TiSO5 in Pnma, +3% shear strain between [100] and [001]; r2SCAN+D3(BJ) (remark: doubtful); directionally averaged hole effective mass (harmonic mean) 1.620 m_0
BAlN2 in #8; PBEsol; lattice parameter along the a axis 10.43 Å; lattice constant b 2.821 Å; c 4.977 Å; mass per unit volume 3.369 g/cm³; nearest-neighbor distance averaged over all atoms 1.662 Å; conventional unit-cell parameter β 117.6 degrees
VMoSe3S in #156; PET-OMat-S (machine-learned potential) (remark: doubtful: it includes the strain energy of another functional's geometry); formation enthalpy -0.7 eV/atom
Cs2SiS4 in C2/m; PET-MAD-S 1.6 (machine-learned potential) (remark: without LO-TO splitting); highest optical phonon frequency at Γ 608 1/cm
AsSb3 in #8; optB88-vdW (remark: doubtful); average DOS within approximately ±0.2 eV of the Fermi level 0.084 states/eV per atom
BiCrO3 in #155, uniaxial ε_[0001] = -3%, ε_⊥ = 0; PBE+U; theoretical band gap 1.1 eV; vs experimental value: unstrained BiCrO3 (C2/c): band gap = 2.7 eV (approximate value)
HfC in #225, using the NbC cell parameters; PBEsol; incompressibility 372 GPa; vs experimental value: unstrained HfC (Fm-3m): bulk modulus = 242 GPa (room-temperature experiment of Brown et al. 1966)
CsPbBr2I in #38; PET-MAD-S 1.6 (machine-learned potential); formation enthalpy -1.5 eV/atom
MnFe in #123; PBEsol (remark: doubtful); lattice parameter along the a axis 2.423 Å; c 3.434 Å; mass per unit volume 9.127 g/cm³; nearest-neighbor distance averaged over all atoms 2.423 Å; shortest Fe–X distance (X in the first shell) 2.423 Å; longest Fe bond length in the first coordination shell 2.425 Å
TaCr4CN4 in P3m1; PBE; atomic volume 9 Å3/atom
Sr2PbO4-type Cd2SnO4; HSE06@PBE; theoretical minimum vertical band gap 1.789 eV
SnZrS2Se2 in P2/m; LDA; average DOS within approximately ±0.2 eV of the Fermi level 0.222 states/eV per atom
Ti3WIrCu5 in #38; PET-MAD-S 1.6 (machine-learned potential); formation enthalpy -0.1 eV/atom
TaNi3Cu3Ga in #47, 12 GPa; PBEsol; longest Ta bond length in the first coordination shell 2.616 Å; ΔV/V_0 -5.285 %
ScGe2SbTe5 in #156, +2% equibiaxial strain in (0001), other strain components zero; rev-vdW-DF2; E_strained − E_unstrained 7.274 meV atom⁻¹; mean in-plane stress (negative in compression) 1.875 GPa
Sr2VAlO5 in #46; r2SCAN; largest atomic spin magnetic moment 1.770 Bohr magnetons
ordered LiTa0.5Nb0.5O3 in #146, +2% uniaxial deformation along [0001]; PBE (remark: doubtful); electron effective mass 1.54 m_0
SnSiO4 in Pmn21, -1% biaxial strain in the (001) plane; HSE06@PBE; theoretical minimum vertical band gap 3.674 eV
Be2ZnCdO4 in Pm, -1.5% uniaxial strain along [100], other dimensions held; PBE (remark: doubtful); directionally averaged hole effective mass (harmonic mean) 1.025 m_0
β′-AgZn in Pm-3m; optB86b-vdW (remark: without LO-TO splitting); highest optical phonon frequency at Γ 152 1/cm
ordered MgSn0.5Ge0.5O3 in #146; r2SCAN; atomic volume 10 Å3/atom
CsHgSb in P63/mmc; LDA; atomic volume 38 Å3/atom
GaAl2As3 in Imm2, -3.6% uniaxial strain along [100], other dimensions held; mBJ; directionally averaged hole effective mass (harmonic mean) 0.273 m_0
TiTa in #166; LDA; average DOS within approximately ±0.2 eV of the Fermi level 1.531 states/eV per atom; ⟨v_F⟩ 4.178 10⁵ m/s